Computed values

We ran r2SCAN+rVV10 on ScMoCrGa in P42/mmc and found that its volume is 16.7 Å³/atom.
When CsSiI3 in R3m is calculated with PBE, the volume is 44.5 Å³/atom.
We ran r2SCAN+D4 on BiBr3 in Immm and found that its volume is 35.0 Å³/atom. In experiments on BiBr3 (C2/m), the volume is 36.37 Å³/atom (diffraction).
When YbPd2 in Fd-3m is calculated with r²SCAN, the volume is 18.5 Å³/atom.
We ran rev-vdW-DF2 on LiZnN in P42/mmc and found that its volume is 9.9 Å³/atom. As measured, LiZnN (F-43m) has a volume of 9.67 Å³/atom (diffraction).
We ran PBEsol on La2ThIn in P4/mmm and found that its volume is 29.9 Å³/atom.
We ran r²SCAN on orthorhombic ZnSiN2 in Pna21 and found that its volume is 10.3 Å³/atom.
We ran r2SCAN+rVV10 on Sr2Ag2Te in P-3m1 and found that its volume is 30.5 Å³/atom.
When CsScTi2O6 in Imm2 is calculated with r²SCAN, the volume is 15.1 Å³/atom.
We ran r²SCAN on NaMoO2(AsO4) in Pca21 and found that its volume is 13.9 Å³/atom.
When Mg2PdIn2 in I4mm is calculated with r2SCAN+rVV10, the volume is 19.9 Å³/atom.
When LuCuSeS in P21/m is calculated with r2SCAN+D4, the volume is 20.8 Å³/atom.
We ran r²SCAN on Ru2TaSi in Fm-3m and found that its volume is 14.2 Å³/atom.
We ran r²SCAN on NaLi3SiO4 in P42/m and found that its volume is 10.2 Å³/atom. In experiments on NaLi3SiO4 (I41/a), the volume is 10.20 Å³/atom (293 K, diffraction).
We ran r2SCAN+rVV10 on rubidium tribromide in P4/mmm and found that its volume is 46.7 Å³/atom.
We ran vdW-DF3-opt2 on KCdI3 in Cmcm and found that its volume is 36.2 Å³/atom.